Simulation summary

SSeTa4 (P4mm) by rev-vdW-DF2 → cell volume per atom 17.9 A^3/atom
YbAgGe (P-62m) by DFT-PBEsol → cell volume per atom 19.9 A^3/atom [measured: volume 19.81 Å³/atom (diffraction)]
Be12Fe (I4/mmm) by DFT-r2SCAN → cell volume per atom 8.1 A^3/atom
Cu2PdSe (Cmcm) by DFT-r2SCAN → cell volume per atom 15.5 A^3/atom
Y7Mn8SbTe8O48 (P-1) by r2SCAN+U → cell volume per atom 12.5 A^3/atom
pyrite-type MgSe2 (Pa-3) by r2SCAN+rVV10 → cell volume per atom 22.3 A^3/atom
Fe8Ga7MnO48Te8 (C2) by DFT-HSE06 → cell volume per atom 10.5 A^3/atom
orthorhombic CaCsI3, no spin by r2SCAN+rVV10 → cell volume per atom 43.0 A^3/atom
K3Li12O16RbSi4 (I4/m) by DFT-r2SCAN → cell volume per atom 10.9 A^3/atom
β′-RuTa by DFT-r2SCAN → cell volume per atom 15.7 A^3/atom [measured: volume 15.79 Å³/atom (diffraction)]
CaMgO2 (Pnma) by DFT-r2SCAN → cell volume per atom 11.8 A^3/atom
BrNU (R-3m) by r2SCAN+D4 → cell volume per atom 21.6 A^3/atom [measured: BrNU (P4/nmm): volume 20.61 Å³/atom (diffraction)]
Ba2Hf7O16 (R-3) by r2SCAN+rVV10 → cell volume per atom 12.8 A^3/atom
N3WY (C2/c) by DFT-r2SCAN → cell volume per atom 15.2 A^3/atom
Hf3NSc (Pmn21) by DFT-PBEsol → cell volume per atom 18.1 A^3/atom
GeNa2O6Te (R3) by DFT-HSE06 → cell volume per atom 12.1 A^3/atom [measured: GeNa2O6Te (P-31c): volume 11.96 Å³/atom (diffraction)]
B4CoY (Pbam) by DFT-r2SCAN → cell volume per atom 9.5 A^3/atom
MoAlB MAB phase (Cmcm) by DFT-r2SCAN → cell volume per atom 11.6 A^3/atom [measured: volume 11.61 Å³/atom (diffraction)]
Ba24Bi15O60(PO4) (R3m) by DFT-r2SCAN → cell volume per atom 18.3 A^3/atom
B3Cr2 (Cmcm) by DFT-PBEsol → cell volume per atom 7.7 A^3/atom [measured: volume 8.10 Å³/atom (diffraction)]
B2GaLuO6 (R-3) by DFT-r2SCAN → cell volume per atom 9.9 A^3/atom
Ag3Ni3TeO8 (C2/m) by DFT-r2SCAN → cell volume per atom 12.9 A^3/atom
Bi2MgRh (P-3m1) by DFT-r2SCAN → cell volume per atom 24.0 A^3/atom
HoRh2Si2 (I4/mmm) by DFT-r2SCAN → cell volume per atom 16.1 A^3/atom [measured: volume 15.94 Å³/atom (diffraction)]